First-principles data

Formula; Symmetry; Functional; Volume [Å³/atom]; experimental value
Bi2Si2O7; No. 227; HSE; 10.8; -
Ta2Sn2O9; No. 10; r²SCAN; 13.8; -
SnInAu2Li4; No. 123; r²SCAN; 16.4; -
Y4BaGe3Si2O17; No. 11; HSE; 14.0; -
ThSrN2; No. 166; r2SCANh; 18.2; -
In2Zr6N; No. 225; r²SCAN; 20.3; -
Mg3InAsSe3; R3m; r²SCAN; 27.0; -
LaRhSn; P-62m; r²SCAN; 23.0; -
In11YN12; No. 26; r2SCAN+rVV10; 15.7; -
Mn2LuPbTe8; No. 156; r2SCAN+rVV10; 30.7; -
NiSrO2; No. 63; r2SCAN+U; 13.8; volume = 14.34 Å³/atom (diffraction)
Na2BaS2; P-3m1; HSE; 27.0; -
NbZrTe; No. 129; r2SCAN+D4; 23.7; -
Hf4FeS8; No. 216; r2SCAN+rVV10; 21.0; -
Hf2OsRh; Fm-3m; r²SCAN; 17.1; -
Pt3Ni2; No. 12; r²SCAN; 13.6; -